Computed values

Nb3SBr6Cl (P3m1) | r2SCAN+rVV10 | magnetization M 0.00 μ_B/atom
Cu2GdNaF8 (I422) | r2SCAN+U | modulus of rigidity (G) 32 GPa | modulus of elasticity 84 GPa
Y2Ni3 (Cmce) | DFT-r2SCAN | magnetization M 0.00 μ_B/atom
ruthenium ditelluride (Pa-3) | DFT-r2SCAN | volume per atom 22.3 Å3/atom [experiment: volume 21.75 Å³/atom (diffraction)]
Nb2Se3 (P2_1/m) | r2SCAN+rVV10 | modulus of rigidity (G) 48 GPa | modulus of elasticity 120 GPa
InNi4Sc (F-43m) | r2SCAN+rVV10 | magnetization M 0.00 μ_B/atom
InNaSe2 (R-3m) | r2SCAN+rVV10 | E_form -1.01 eV atom⁻¹
Ni4As3Se5 (R3) | r2SCAN+rVV10 | ρ 7.07 g/cc | decomposition energy (negative if stable) 18 meV per atom | cohesive energy 3.85 eV atom⁻¹ | density of states at the Fermi level 0.42 per eV per atom